Computed values

DFT-PBEsol predicts that the Nb-Ru-Pt compound NbRu2Pt (P4/mmm, tetragonal) (under +2.25% shear between [100] and [001]) (remark: without LO-TO splitting) has a highest optical phonon frequency at Γ of 219 cm-1. SevenNet-l3i5 (machine-learned potential) predicts that Cd5OTe4 (I-4m2, tetragonal) (remark: without LO-TO splitting) has a highest optical phonon frequency at Γ of 249 cm-1. DFT-PBEsol gives cubic ZrCaF6 (remark: without LO-TO splitting) a highest optical phonon frequency at Γ of 622 cm-1. Measurements on it find a highest zone-centre phonon of 637 cm⁻¹ (powder, 295 K, micro-Raman). PET-OMat-S (machine-learned potential) gives NaSbTe2 (P4mm, tetragonal) (remark: without LO-TO splitting) a highest optical phonon frequency at Γ of 176 cm-1. DFT-PBEsol predicts that Rb3TeH (Pm-3m, cubic) (remark: without LO-TO splitting) has a highest optical phonon frequency at Γ of 648 cm-1. SevenNet-0 (machine-learned potential) predicts that the Pd-Ni-Au-In compound PdNiAuIn (Pmmm, orthorhombic) (remark: doubtful: it relaxed to a cell whose proportions differ from the given one's by over 8%; without LO-TO splitting) has a highest optical phonon frequency at Γ of 182 cm-1. DFT (r2SCAN) gives HgNa2SiTe4 (I-42m, tetragonal) (remark: without LO-TO splitting) a highest optical phonon frequency at Γ of 364 cm-1. DFT (r2SCAN) predicts that the Ba-Mg-La compound BaMg3La2 (P4/mmm, tetragonal) (-1.5% [110] uniaxial strain) (remark: without LO-TO splitting) has a highest optical phonon frequency at Γ of 205 cm-1. HSE06+D3 gives HgPSeS2 (C2/m, monoclinic) (with the lattice vectors of ZnPSeS2) (remark: without LO-TO splitting) a highest optical phonon frequency at Γ of 607 cm-1. DFT-PBEsol predicts that Pb5SnS2Te4 (Pm) (-3.6% biaxial strain in the (100) plane, other dimensions held) (remark: without LO-TO splitting) has a highest optical phonon frequency at Γ of 204 cm-1. DFT-PBEsol gives the Mn-Fe-Pd compound MnFe2Pd (I4/mmm, tetragonal) (remark: not the ground state; without LO-TO splitting) a highest optical phonon frequency at Γ of 290 cm-1. DFT-PBEsol predicts that tin cadmium mercury sulfide (SnCdHg3S5) (R3m, rhombohedral) (remark: without LO-TO splitting) has a highest optical phonon frequency at Γ of 275 cm-1. EAM (force field) predicts that the Mo-Ag-Cu compound Mo2Ag2Cu (I4mm, tetragonal) (+1.6% [001] uniaxial strain) (remark: doubtful: it relaxed to a cell whose proportions differ from the given one's by over 8%; without LO-TO splitting) has a highest optical phonon frequency at Γ of 201 cm-1. hybrid DFT (HSE06) gives the Pd-Cu-In compound Pd3CuIn2 (P4/mmm, tetragonal) (remark: without LO-TO splitting) a highest optical phonon frequency at Γ of 183 cm-1. PET-MAD-S 1.6 (machine-learned potential) predicts that Ra2ZnF6 (P-3m1) (remark: without LO-TO splitting) has a highest optical phonon frequency at Γ of 394 cm-1. r2SCAN+D3(BJ) gives ZnSb2Te (R3m, rhombohedral) (remark: without LO-TO splitting) a highest optical phonon frequency at Γ of 202 cm-1. DFT-PBEsol predicts that BeCuGaTe3 (Cm) (remark: without LO-TO splitting) has a highest optical phonon frequency at Γ of 467 cm-1. DFT (r2SCAN) gives the Zr-Co-Ni-Pt compound Zr8Co2NiPt (P422, tetragonal) (remark: without LO-TO splitting) a highest optical phonon frequency at Γ of 208 cm-1. DFT (LDA) gives Cd4S2SeTe (I-4, tetragonal) (remark: without LO-TO splitting) a highest optical phonon frequency at Γ of 282 cm-1. DFT-PBEsol predicts that cubic perovskite NbBaO3 (remark: without LO-TO splitting) has a highest optical phonon frequency at Γ of 542 cm-1. PET-OMat-S (machine-learned potential) gives lanthanum titanium magnesium carbide (LaTi2MgC) (P4/mmm, tetragonal) (remark: without LO-TO splitting) a highest optical phonon frequency at Γ of 469 cm-1. hybrid DFT (HSE06) predicts that sodium aluminum selenide (NaAlSe2) (P-3m1, trigonal) (remark: without LO-TO splitting) has a highest optical phonon frequency at Γ of 389 cm-1. DFT (r2SCAN) predicts that CdBe4Te5 (I-4m2) (remark: without LO-TO splitting) has a highest optical phonon frequency at Γ of 512 cm-1. DFT-PBEsol predicts that lanthanum scandium phosphide (LaScP) (I4/mmm, tetragonal) (remark: without LO-TO splitting) has a highest optical phonon frequency at Γ of 273 cm-1. PET-OMat-S (machine-learned potential) gives Zn2GeSiN4 (I-4, tetragonal) (remark: without LO-TO splitting) a highest optical phonon frequency at Γ of 802 cm-1. PET-OMat-S (machine-learned potential) predicts that WZnAl2 (I-4m2) (+1% biaxial strain in the (001) plane) (remark: without LO-TO splitting) has a highest optical phonon frequency at Γ of 329 cm-1. DFT (r2SCAN) predicts that hafnium zirconium nitride (Hf2ZrN) (Cmmm, orthorhombic) (+1.2% [010] uniaxial strain) (remark: without LO-TO splitting) has a highest optical phonon frequency at Γ of 612 cm-1. DFT (r2SCAN) predicts that RbGeSbI6 (P312, trigonal) (remark: without LO-TO splitting) has a highest optical phonon frequency at Γ of 159 cm-1. MACE-MPA-0 (machine-learned potential) gives MnCoPtNi (Pmmm) (+1.5% biaxial strain in the (001) plane) (remark: without LO-TO splitting) a highest optical phonon frequency at Γ of 245 cm-1. SevenNet-l3i5 (machine-learned potential) predicts that the Ni-Cr compound NiCr (Pmma, orthorhombic) (remark: without LO-TO splitting) has a highest optical phonon frequency at Γ of 341 cm-1. GFN1-xTB (tight binding) gives hexagonal diamond Si (P63/mmc) (+1% uniaxial strain along [0001]) (remark: without LO-TO splitting) a highest optical phonon frequency at Γ of 436 cm-1. When unstrained Si (4-layer polytype, P63/mmc) is measured, the highest zone-centre phonon is 516 cm⁻¹ (powder, Raman at room temperature). DFT (r2SCAN) predicts that sodium lead sulfide (Na2Pb2S3) (C2/m, monoclinic) (+0.75% [001] uniaxial strain) (remark: without LO-TO splitting) has a highest optical phonon frequency at Γ of 258 cm-1.